Calculated properties

Task: estimate the GFN1-xTB (tight binding) result for BP (space group P63/mmc).
Answer: volume 16 Å³/atom
When BP (F-43m) is measured, the volume is 11.68 Å³/atom (diffraction).